Simulation summary

When zinc monoselenide (-1% uniaxial strain along [111]) is calculated with PBEsol on HSE06 bands + spin-orbit coupling, the direction-averaged μ$_e$ at 300 K is 807.7 cm2/V·s, the μ$_n$ (∥ stress, 300 K) is 795.0 cm2/V·s, the average electron mobility perpendicular to the stress at 300 K is 814.1 cm2/V·s, the directionally averaged hole mobility at 300 K is 90.02 cm2/V·s, the 300 K mobility of holes in the loading direction is 144.9 cm2/V·s and the average hole mobility perpendicular to the stress at 300 K is 62.59 cm2/V·s. Measurements on unstrained ZnSe (F-43m) find an electron mobility of 0.053 m²/(V s) (300 K) and a hole mobility of 28 cm²/(V s) (298 K).
When beta-carborundum (-1.2% biaxial strain in the (001) plane) is calculated with PBEsol on HSE06 bands + spin-orbit coupling, the direction-averaged μ$_e$ at 300 K is 2423 cm2/V·s, the electron mobility at 300 K averaged over directions in the strained plane is 2072 cm2/V·s, the electron mobility μ$_e$ normal to the strain plane at 300 K is 3125 cm2/V·s, the directionally averaged hole mobility at 300 K is 254.0 cm2/V·s, the ⟨μ$_h$⟩ in the strained plane (300 K) is 266.8 cm2/V·s and the hole mobility μ$_⊥$ at 300 K (perpendicular to the strain plane) is 228.3 cm2/V·s. In experiments on unstrained SiC (3C, F-43m), the hole mobility is 40 cm²/(V s) (298 K). In experiments on unstrained SiC (β, F-43m), the electron mobility is 0.1 m²/(V s) (300 K, intrinsic).
When ZnO (F-43m) (+0.75% biaxial strain in the (001) plane) is calculated with PBEsol on HSE06 bands + spin-orbit coupling, the direction-averaged μ$_e$ at 300 K is 313.1 cm2/V·s, the electron mobility at 300 K averaged over directions in the strained plane is 313.2 cm2/V·s and the electron mobility μ$_e$ normal to the strain plane at 300 K is 312.8 cm2/V·s. When unstrained ZnO (wurtzite, P63mc) is measured, the electron mobility is 200 cm²/(V s) (bulk).
We ran PBEsol on HSE06 bands + spin-orbit coupling on MgZnSe2 (R-3m) (-1% biaxial strain in the (0001) plane) and found that its direction-averaged μ$_e$ at 300 K is 181.8 cm2/V·s, its electron mobility at 300 K averaged over directions in the strained plane is 181.5 cm2/V·s, its electron mobility μ$_e$ normal to the strain plane at 300 K is 182.4 cm2/V·s, its directionally averaged hole mobility at 300 K is 15.12 cm2/V·s, its ⟨μ$_h$⟩ in the strained plane (300 K) is 20.18 cm2/V·s and its hole mobility μ$_⊥$ at 300 K (perpendicular to the strain plane) is 5.003 cm2/V·s.
We ran PBEsol on HSE06 bands + spin-orbit coupling on trigonal ScAl$_2$N$_3$ (P3m1) (+1% uniaxial strain along [0001]) and found that its direction-averaged μ$_e$ at 300 K is 53.12 cm2/V·s, its μ$_n$ (∥ stress, 300 K) is 76.46 cm2/V·s, its average electron mobility perpendicular to the stress at 300 K is 41.45 cm2/V·s, its directionally averaged hole mobility at 300 K is 13.64 cm2/V·s, its 300 K mobility of holes in the loading direction is 7.277 cm2/V·s and its average hole mobility perpendicular to the stress at 300 K is 16.82 cm2/V·s.
When trigonal CaAlSiH (P3m1) (-1% biaxial strain in the (0001) plane) is calculated with PBEsol on HSE06 bands + spin-orbit coupling (remark: doubtful), the direction-averaged μ$_e$ at 300 K is 140.8 cm2/V·s, the electron mobility at 300 K averaged over directions in the strained plane is 193.7 cm2/V·s and the electron mobility μ$_e$ normal to the strain plane at 300 K is 35.03 cm2/V·s.
When rhombohedral InAlO$_3$ (R3m) (+1.2% biaxial strain in the (0001) plane) is calculated with PBEsol on HSE06 bands + spin-orbit coupling, the direction-averaged μ$_e$ at 300 K is 305.5 cm2/V·s, the electron mobility at 300 K averaged over directions in the strained plane is 324.2 cm2/V·s and the electron mobility μ$_e$ normal to the strain plane at 300 K is 268.0 cm2/V·s.
When zinc-blende GaAs (F-43m) is calculated with PBEsol on HSE06 bands + spin-orbit coupling, the direction-averaged μ$_e$ at 300 K is 9020 cm2/V·s and the directionally averaged hole mobility at 300 K is 401.1 cm2/V·s. In experiments on GaAs (F-43m), the electron mobility is 8500 cm²/(V s) (300 K, handbook's upper value for pure samples) and the hole mobility is 400 cm²/(V s) (bulk).
When antifluorite dipotassium telluride (-2% biaxial strain in the (001) plane) is calculated with PBEsol on HSE06 bands + spin-orbit coupling, the direction-averaged μ$_e$ at 300 K is 70.83 cm2/V·s, the electron mobility at 300 K averaged over directions in the strained plane is 70.71 cm2/V·s and the electron mobility μ$_e$ normal to the strain plane at 300 K is 71.08 cm2/V·s.
We ran PBEsol on HSE06 bands + spin-orbit coupling on trigonal BeZnSeTe (P3m1) (-1% biaxial strain in the (0001) plane) and found that its direction-averaged μ$_e$ at 300 K is 844.1 cm2/V·s, its electron mobility at 300 K averaged over directions in the strained plane is 818.2 cm2/V·s, its electron mobility μ$_e$ normal to the strain plane at 300 K is 896.0 cm2/V·s, its directionally averaged hole mobility at 300 K is 236.5 cm2/V·s, its ⟨μ$_h$⟩ in the strained plane (300 K) is 306.3 cm2/V·s and its hole mobility μ$_⊥$ at 300 K (perpendicular to the strain plane) is 96.92 cm2/V·s.
We ran PBEsol on HSE06 bands + spin-orbit coupling on Na2Te (Fm-3m) (at 4 GPa) and found that its direction-averaged μ$_e$ at 300 K is 207.4 cm2/V·s.
When stishovite (silicon(IV) oxide) (P4$_2$/mnm) is calculated with PBEsol on HSE06 bands + spin-orbit coupling, the direction-averaged μ$_e$ at 300 K is 375.7 cm2/V·s, the basal-plane electron mobility at 300 K is 342.8 cm2/V·s, the c-axis component of the electron mobility tensor at 300 K is 441.4 cm2/V·s, the μ$_n$ (∥ stress, 300 K) is 342.8 cm2/V·s and the average electron mobility perpendicular to the stress at 300 K is 392.1 cm2/V·s. Experiment gives SiO2 (amorphous) an electron mobility of 20 cm²/(V s) (300 K, lattice mobility). Experiment gives SiO2 (amorphous, fused quartz) an electron mobility of 20.6 cm²/(V s) (298 K, drift mobility, average over fields of 12 to 211 kV/cm).